Simulation summary

[PBE+D3] CdHgTe2 (space group Cm), neutral tellurium vacancy (VTe) (site 6 of 6), 36-atom simulation cell: theoretical largest spacing between adjacent energy levels near the Fermi level = 0.514 eV, theoretical ε(lowest unoccupied) − ε(highest occupied) = 0.514 eV
[DFT (PBE)] N4Nb3P2Ta3 (space group P1): mass per unit volume = 10.20 g/cm³, mean nearest-neighbor separation = 2.277 Å, unit cell dimension a = 4.324 Å, unit cell dimension b = 5.836 Å, unit cell dimension c = 6.871 Å, mean P–neighbor distance (6 nearest neighbors) = 2.403 Å
[DFT (PBEsol)] B2 iron rhodium(110), 10.5 Å thick film: spin polarization near the Fermi level = -55.99 %, maximum local spin moment = 3.191 Bohr magnetons
[DFT (PBEsol)] Ga2MgSc2 (space group P4/mbm): E_form = -0.54 eV per atom
[r²SCAN+rVV10] MoSeTe (space group P-6m2), Sb substituting for Te, 1 in 8 (remark: doubtful: the moment doesn't fit the electron count, so bands are partly filled on this k-mesh): theoretical largest spacing between adjacent energy levels near the Fermi level = 0.222 eV, theoretical ε(lowest unoccupied) − ε(highest occupied) = 0.000 eV
[DFT (PBEsol)] B1 magnesia, substitutional antimony on the magnesium site (SbMg), 1 out of 16: unit cell dimension a = 4.301 Å, doped-site bond distance d_avg, averaged over the 6 nearest neighbours = 2.315 Å, volume change per atom = 6.650 %
[DFT (PBE)] Ni2ScSi2(100) (space group I4/mmm), 5.7 Å thick film: surface energy per unit area = 1.89 J m⁻²
[DFT (PBE)] MgZn(100) (space group Pmmn), 4.7 Å thick film: surface energy per unit area = 0.75 J m⁻²
[r2SCAN meta-GGA] Tl3AsSe3 (space group R3m): volume = 30.1 Å3/atom [experimental value: volume 28.50 Å³/atom (diffraction)]
[r²SCAN+D3(BJ)] S8Sn3Zr (space group C2/m), ultrathin sheet, 1-layer-thick film: mean nearest-neighbor separation = 2.563 Å, vertical distance between the top and bottom atoms = 2.987 Å, unit cell dimension a = 3.659 Å, unit cell dimension b = 12.73 Å
[DFT (PBE)] N6Nb2TaV3 (space group P-6): DOS within ~0.4 eV of E_F = 0.271 states/eV per atom, excess enthalpy over a mechanical mixture of P-62m Ta2NbN3 and P-62m V2NbN3 = -7.957 meV atom⁻¹
[MACE-MPA-0 (machine-learned potential)] AlGa3In2N6(10-10) (space group P31m), 14.8 Å thick film: surface energy per unit area = 1.37 J m⁻²